NbP (space group I4_1md), under biaxial strain of +1% in the (001) plane
functional: PBEsol
frequency of the lowest Γ-point optical mode (negative values denote imaginary frequencies): 179.0 cm⁻¹

ordered Sc0.8Ga0.2N (space group R-3m)
functional: MACE-MPA-0 (machine-learned potential)
frequency of the lowest Γ-point optical mode (negative values denote imaginary frequencies): 91.48 cm⁻¹

LaHg2 (space group P6/mmm)
functional: PET-OMat-S (machine-learned potential)
frequency of the lowest Γ-point optical mode (negative values denote imaginary frequencies): 33.77 cm⁻¹

ordered Mg0.5Zn0.5Se (space group R3m)
functional: PBEsol
frequency of the lowest Γ-point optical mode (negative values denote imaginary frequencies): 50.70 cm⁻¹

CeO2 (space group P42/mnm)
functional: LDA
frequency of the lowest Γ-point optical mode (negative values denote imaginary frequencies): 30.27 cm⁻¹
mean high-frequency relative permittivity: 6.376
experiment: CeO2 (fluorite, Fm-3m): electronic permittivity 5.31

Hf2Ti2C3N (space group R3m)
functional: PET-MAD-S 1.6 (machine-learned potential)
frequency of the lowest Γ-point optical mode (negative values denote imaginary frequencies): 90.80 cm⁻¹

GaAs, uniaxial strain ε = -4.5% along [111]
functional: PET-OMAD-S (machine-learned potential)
frequency of the lowest Γ-point optical mode (negative values denote imaginary frequencies): 260.2 cm⁻¹

TiNbAl2 (space group P4/mmm)
functional: PET-OMat-S (machine-learned potential)
frequency of the lowest Γ-point optical mode (negative values denote imaginary frequencies): 141.2 cm⁻¹

CdZnTe2 (space group P-4m2), +2.4% biaxial strain in the (110) plane
functional: bond-order (force field)
frequency of the lowest Γ-point optical mode (negative values denote imaginary frequencies): 83.23 cm⁻¹

TiSi2C2Sn (space group Imm2)
functional: MACE-MPA-0 (machine-learned potential)
frequency of the lowest Γ-point optical mode (negative values denote imaginary frequencies): 68.13 cm⁻¹

CaF2 (space group Fm-3m), +2.25% shear strain between [001] and [110]
functional: PBEsol
frequency of the lowest Γ-point optical mode (negative values denote imaginary frequencies): 239.4 cm⁻¹
mean high-frequency relative permittivity: 2.316
zero-frequency electronic refractive index (directional average): 1.522
experiment: unstrained CaF2 (Fm-3m): refractive index 1.434 (at 589 nm); unstrained CaF2 (fluorite, Fm-3m): electronic permittivity 2.045

TiSi2O6 (space group C2), under biaxial strain of -1.5% in the (001) plane
functional: PET-MAD-S 1.6 (machine-learned potential)
frequency of the lowest Γ-point optical mode (negative values denote imaginary frequencies): 95.89 cm⁻¹

PdTe2 (space group Pa-3)
functional: PBE
frequency of the lowest Γ-point optical mode (negative values denote imaginary frequencies): 47.01 cm⁻¹

LiBiHf2O6 (space group Fm-3m)
functional: LDA
frequency of the lowest Γ-point optical mode (negative values denote imaginary frequencies): -301.1 cm⁻¹

InGaAlAs3 (space group Cm)
functional: SevenNet-l3i5 (machine-learned potential)
frequency of the lowest Γ-point optical mode (negative values denote imaginary frequencies): 67.49 cm⁻¹

GeC3O8 (space group C2)
functional: MACE-MPA-0 (machine-learned potential)
frequency of the lowest Γ-point optical mode (negative values denote imaginary frequencies): 104.4 cm⁻¹

1T-HfSe2 (space group P-3m1), +3.6% shear strain between [11-20] and [0001]
functional: rev-vdW-DF2
frequency of the lowest Γ-point optical mode (negative values denote imaginary frequencies): 99.67 cm⁻¹

GaAsP2Se6 (space group R3)
functional: r2SCAN+rVV10
frequency of the lowest Γ-point optical mode (negative values denote imaginary frequencies): 32.46 cm⁻¹

Sc2InAlO6 (space group R3)
functional: MACE-MPA-0 (machine-learned potential)
frequency of the lowest Γ-point optical mode (negative values denote imaginary frequencies): 155.4 cm⁻¹

LaLuO3 (space group P3m1), applied [0001]–[1-100] shear of +6.75%
functional: PBE
frequency of the lowest Γ-point optical mode (negative values denote imaginary frequencies): 89.59 cm⁻¹
mean high-frequency relative permittivity: 4.491

Li5Sn7 (space group I4mm)
functional: PET-MAD-S 1.6 (machine-learned potential)
frequency of the lowest Γ-point optical mode (negative values denote imaginary frequencies): -36.09 cm⁻¹

YSc2In3N6 (space group Cm)
functional: MACE-MPA-0 (machine-learned potential)
frequency of the lowest Γ-point optical mode (negative values denote imaginary frequencies): 84.53 cm⁻¹

LaGe2TaO8 (space group I-4m2)
functional: PBE
frequency of the lowest Γ-point optical mode (negative values denote imaginary frequencies): 74.86 cm⁻¹
mean high-frequency relative permittivity: 4.578
zero-frequency electronic refractive index (directional average): 2.140
ne − no: 0.135

PbSnS2 (space group R-3m)
functional: PET-OMAD-S (machine-learned potential)
frequency of the lowest Γ-point optical mode (negative values denote imaginary frequencies): 42.53 cm⁻¹